First-principles data

hybrid DFT (HSE06) gives tetragonal Ca4AuCu in I422 a volume of 30.1 Å³/atom.
DFT-PBEsol predicts that trigonal Au2Al3 in P-3m1 has a density of states within about 0.2 eV of the Fermi level of 0.283 states/eV per atom, an elastic constant C11 of 166.1 GPa, an elastic constant C12 of 113.0 GPa, an elastic constant C13 of 76.24 GPa, an elastic constant C33 of 127.9 GPa and an elastic constant C44 of 15.21 GPa.
revTPSS predicts that orthorhombic TiV2Sn in Ama2 (with the lattice vectors of TiNb2Sn) has a density of states within about 0.2 eV of the Fermi level of 1.273 states/eV per atom, a spin polarisation near the Fermi level of -29.55 % and a largest spin moment on one atom of 1.305 μB.
DFT (r2SCAN) predicts that cubic PbZn3Se4 in P-43m has a lowest optical phonon at the zone centre (negative if imaginary) of 44.59 cm⁻¹.
DFT (r2SCAN) predicts that HfTiLi2 in P4mm (on the lattice of HfTiAg2) has a density of states within about 0.2 eV of the Fermi level of 0.763 states/eV per atom, a mean Fermi velocity of 3.301 10⁵ m/s, a Drude plasma energy (mean over directions) of 3.682 eV, a Drude plasma energy (in the basal plane) of 3.887 eV, a Drude plasma energy (along c) of 3.234 eV and a resistivity times mean free path, ρλ (mean over directions) of 13.34 10⁻¹⁶ Ω m².
DFT (LDA) gives rhombohedral CaGeTe2 in R-3m (remark: doubtful) an electron effective mass of 0.21 m_e.
DFT (r2SCAN) predicts that rhombohedral RbYIn2I6 in R3 has a static dielectric constant of 11.6.
hybrid DFT (HSE06) gives CdZn3O4 in R-3m a calculated smallest direct gap of 1.944 eV. As measured, CdZn3O4 (alloy, P63mc) has a band gap of 2.46 eV (film, near-band-edge luminescence).
CHGNet 0.3.0 (machine-learned potential) gives tetragonal Na2GeN2 in I4/mmm ((100)-plane biaxial strain: +0.75%) a lowest optical phonon at the zone centre (negative if imaginary) of -179.0 cm⁻¹.
DFT (r2SCAN) predicts that orthorhombic MoPd2 in Immm has a density of states within about 0.2 eV of the Fermi level of 0.651 states/eV per atom and a mean Fermi velocity of 4.785 10⁵ m/s.
DFT-PBEsol predicts that monoclinic In6P4SbAs in Cm has a volume of 27.3 Å³/atom.
PET-MAD-S 1.6 (machine-learned potential) gives tetragonal ZnPdAu6 in I4/mmm (remark: without LO-TO splitting) a highest zone-center phonon of 174 cm-1.
PET-OMat-S (machine-learned potential) gives L12 CoPt3 a lowest optical phonon at the zone centre (negative if imaginary) of 106.1 cm⁻¹.
PBE0 gives RuPSe in P21/c a calculated smallest direct gap of 2.148 eV.
DFT (r2SCAN) predicts that rhombohedral ordered In0.6Ga0.4P0.4Sb0.6 in R3m (uniaxially strained by -1% along [0001]) has a lattice constant a of 4.342 Å, a lattice constant c of 52.87 Å, a density of 5.259 g/cm³, a mean distance to the nearest neighbour of 2.604 Å, a shortest distance from Sb to its first shell of neighbours of 2.626 Å and a longest distance from Sb to its first shell of neighbours of 2.806 Å.
DFT-PBEsol predicts that tetragonal LaYV2O8 in I-4m2 has a shear modulus (Hill average) of 41.46 GPa, a Young's modulus (Hill average) of 112.0 GPa, a highest zone-centre vibration of the computed cell of 891.9 cm⁻¹, an energy of mixing from YVO4 and LaVO4 in the I41/amd structure of 15.64 meV/atom, a Poisson's ratio (Hill average) of 0.351 and a longitudinal speed of sound in a polycrystal of 6.324 km/s.
HSE06+D3(BJ) gives triclinic seleninyl difluoride in P1 (at a pressure of 3 GPa) (remark: without LO-TO splitting) a highest zone-center phonon of 1032 cm-1.
DFT (r2SCAN) predicts that K3Au3P2 in R-3m has a static dielectric constant of 13.7.
PET-MAD-S 1.6 (machine-learned potential) predicts that cubic ScIrRh6 in Fm-3m has a formation energy of -0.39 eV/atom.
MGGAC gives rhombohedral KClF6 in R-3 a hole mass (harmonic mean over directions) of 4.160 m_e.
DFT (r2SCAN) predicts that BP in Fm-3m has a density of states within about 0.2 eV of the Fermi level of 0.352 states/eV per atom and a mean Fermi velocity of 11.72 10⁵ m/s.
DFT (r2SCAN) predicts that orthorhombic ScMoN3 in Ama2 ((100)-plane biaxial strain: +1.5%) has a lowest optical phonon at the zone centre (negative if imaginary) of 97.99 cm⁻¹.
DFT-PBEsol predicts that Y4AsBi3 in Cmmm has a formation energy of -1.09 eV/atom.
DFT (r2SCAN) predicts that tetragonal ordered Mg0.5Zn0.5O in P-4m2 has a lattice constant a of 3.239 Å, a lattice constant c of 4.503 Å, a density of 4.277 g/cm³, a mean distance to the nearest neighbour of 1.967 Å, a shortest distance from O to its first shell of neighbours of 1.962 Å and a longest distance from O to its first shell of neighbours of 1.983 Å.